DFT results

1. PbPTe3, Se substituting for P in a sheet, 1 in 6: PBEsol E_vac − E_F 4.5 eV
2. monoclinic Ta2WMo2 (100) (C2/m), 13.0-Å-thick slab: AM05 E_vac − E_F 3.6 eV
3. tetragonal Zr2Ni (101) (I4/mcm), 8.0-Å-thick slab: PBEsol E_vac − E_F 3.6 eV
4. trigonal Ni9Al2Ge (0001) (P-3m1), 6.1-Å-thick slab: PBEsol E_vac − E_F 5.0 eV
5. ordered In2Te0.5S2.5, ultrathin sheet: PBE (remark: doubtful) E_vac − E_F 5.8 eV
6. ordered PtGe0.5Si0.5, (001)-oriented film, film thickness ~7 Å, plane indexed on the ordered lattice: AM05 E_vac − E_F 4.7 eV
7. Sb3GaSe4Te2, neutral vacancy on the antimony sublattice (V(Sb)) (site 1 of 3) in a sheet, 20-site supercell: PBEsol (remark: doubtful) E_vac − E_F 5.1 eV
8. tetragonal AgCuSn (001) (I4/mmm), 6.4-Å-thick slab: PBE (remark: doubtful: the k-mesh, or the interpolation on it, may be too coarse) E_vac − E_F 4.0 eV
9. triclinic WReSe4 (P-1), ultrathin sheet, layer count 1: PBE E_vac − E_F 4.7 eV
10. TaNb2Ru9 (P-3m1), (0001) surface, 6.7 Å film: PW91 E_vac − E_F 4.5 eV
11. hexagonal HfMoN2 (11-20) (P-6m2), 7.3-Å-thick slab: LDA E_vac − E_F 3.4 eV
12. gamma-ZrH (101), 8.2-Å-thick slab: PBE E_vac − E_F 3.9 eV
13. monoclinic TiSnS2Se2 (Pm), ultrathin sheet, 2 monolayers: optB88-vdW (remark: doubtful) E_vac − E_F 6.1 eV
14. Au, (111)-oriented film, ~12 Å thick, outermost Au replaced by Al: PBEsol E_vac − E_F 4.3 eV
15. VMoCo2Si2 (Pmn21), (100) surface, 3.5 Å film: PBEsol E_vac − E_F 4.7 eV
16. B2 RhAl (110) (Pm-3m), 4.2-Å-thick slab: PBE E_vac − E_F 4.8 eV
17. 3R-CuInO2 (10-10), 5.7-Å-thick slab: PBEsol E_vac − E_F 5.6 eV
18. orthorhombic NbMoPd2Si2 (100) (Pmn2_1), 5.6-Å-thick slab: PBE E_vac − E_F 4.5 eV
19. tetragonal RhPb2 (101) (I4/mcm), 6.6-Å-thick slab: PBEsol E_vac − E_F 4.0 eV
20. orthorhombic CuSe2 (010) (Pnnm), 12.5-Å-thick slab: PBE E_vac − E_F 5.1 eV
21. orthorhombic TiNbGe2 (010) (Cmmm), 4.7-Å-thick slab: PBEsol E_vac − E_F 3.9 eV
22. cubic Nb (110) (Im-3m), 4.7-Å-thick slab: PBE E_vac − E_F 4.4 eV [experiment: work function = 4.63 eV ((110) face)]
23. orthorhombic MnCoPtNi (110) (Pmm2), 6.4-Å-thick slab: PBEsol E_vac − E_F 5.0 eV
24. monoclinic ordered Zr0.4Ti0.6N (001) (C2/m), 9.8-Å-thick slab: PBEsol E_vac − E_F 2.3 eV
25. ullmannite-type NiSbSe (001), 12.1-Å-thick slab: PBE E_vac − E_F 4.6 eV
26. GaAl2N2As (I-4m2), (100) surface, 5.1 Å film: r²SCAN E_vac − E_F 3.8 eV
27. B2 RuTi (110), 10.9-Å-thick slab: PBE E_vac − E_F 4.5 eV
28. MoPt2-type VPt2 (010), 9.4-Å-thick slab: PBE E_vac − E_F 4.4 eV
29. Mo2S2SeTe, arsenic atom occupying a selenium lattice site (As(Se)) in a sheet, 25% As substitution: r²SCAN (remark: doubtful) E_vac − E_F 5.0 eV
30. MnO2, (100) film, about 9 Å thick, with S for the outermost O: r²SCAN E_vac − E_F 6.1 eV
31. orthorhombic In (001) (Cmce), 5.1-Å-thick slab: PBE+D3(BJ) E_vac − E_F 4.0 eV [experiment: In (I4/mmm): work function = 4.1 eV]
32. monoclinic ordered Mg0.6Zn0.4O (100) (C2/m), 4.3-Å-thick slab: PBEsol E_vac − E_F 5.2 eV